First-principles data

According to r²SCANh, Lu15AlO16Se8 [Cm, no. 8] has a computed band gap of 2.83 eV.
According to RPBE, La6Fe9Al5(001) surface [I4/mcm, no. 140] has an E_ad of N using RPBE of -2.23 eV.
According to r²SCAN+rVV10, Cu4S3I [P3m1, no. 156] has a density ρ of 5.28 g/cm³, a ΔE vs. competing phases of 42 meV per atom, a cohesive energy of 3.63 eV atom⁻¹ and a N(E_F) of 0.24 per eV per atom.
According to r2SCAN, Hf5C4N(010) surface [Immm, no. 71] has a vacuum work function of 3.41 eV.
At the r2SCAN level, CaMo6S8 [R-3] shows a density ρ of 5.16 g/cm³, a ΔE vs. competing phases of -17 meV per atom, a cohesive energy of 5.00 eV atom⁻¹ and a N(E_F) of 0.68 per eV per atom.
According to r²SCANh, Sc2MoO6 [P4_2/mnm, no. 136] has a computed E_g^dir of 2.93 eV, a computed energy gap including spin-orbit interaction of 2.91 eV, a density ρ of 4.49 g/cm³ and a ΔE vs. competing phases of 56 meV per atom.
At the HSE06 level, AsPO5 [P2_12_12_1, no. 19] shows a computed band gap of 4.50 eV.
At the r2SCAN level, Fe5Al [C2/m, no. 12] shows a density ρ of 7.05 g/cm³, a ΔE vs. competing phases of 38 meV per atom, a cohesive energy of 4.59 eV atom⁻¹ and a N(E_F) of 0.65 per eV per atom.
At the r2SCAN level, K4Ta3O10 [I4/mmm, no. 139] (remark: the magnetic order is undecided) shows a largest atom-resolved magnetic moment of 0.19 μ_B, a magnetisation μ_0M of 0.05 T, an absolute value of the spin polarization at E_F of 85 % and an energy of the lowest non-ferromagnetic order relative to the ferromagnetic state of 0.0 meV per magnetic atom.
According to r2SCAN, Sc6Zr2N(010) surface [C2/c, no. 15] has a r2SCAN E_ads(H2O, molecular) of -0.98 eV.
At the r²SCAN+D4 level, tetraarsenic triselenide (As4Se3) [R-3m, no. 166] shows a net magnetization of 0.00 μB per atom.
At the r2SCAN level, Ag2HgGeTe2S2 [P1] shows an electronic contribution to the dielectric constant from r2SCAN of 10.16.
According to r2SCAN, a (100)-oriented surface of germanium (Ge) has an ionization energy of 4.83 eV. As measured, Ge (Fd-3m) has an ionisation energy of 4.8 eV (vacuum-cleaved surface).
At the HSE06 level, Li2ZnSnO4 [P2/m, no. 10] shows a net magnetization of 0.00 μB per atom.
At the r2SCAN level, Ga2SiS(110) surface [I-42d, no. 122] shows an ionization energy of 5.33 eV.
According to r²SCAN+rVV10, FePdSb6 [Pn-3, no. 201] has an E_form of -0.15 eV atom⁻¹.
According to r²SCAN+rVV10, TiMo2C2(11-1) surface [C2/c, no. 15] has a surface energy of 2.72 J m⁻².
At the a fit to the RPA's screening (on r²SCAN's bands) level, MgTeO4 [Cmcm, no. 63] shows a reciprocal screening length of 1.36 Å⁻¹.
According to r²SCAN+rVV10, ordered Hf0.5Ti1.5N [Amm2, no. 38] has a density ρ of 7.47 g/cm³, a ΔE vs. competing phases of 29 meV per atom, a cohesive energy of 6.63 eV atom⁻¹ and a N(E_F) of 0.45 per eV per atom.
At the r2SCAN level, CaCu3Mn3RuO12 [R-3] shows a net magnetization of 0.41 μB per atom.
At the r2SCAN level, Heusler ScCu2Ga shows an average volume per atom of 14.4 Å³ per atom. As measured, it has a volume of 14.59 Å³/atom (diffraction).
At the PBEsol level, Zr5Ge3(0001) surface [P6_3/mcm, no. 193] shows a vacuum work function of 3.38 eV.
According to HSE06, Ti6Tl2O [I4/mmm] has a computed band gap of 0.00 eV.
According to r2SCAN, PrTa3O9 [P2_1/m, no. 11] has an electronic contribution to the dielectric constant from r2SCAN of 4.85.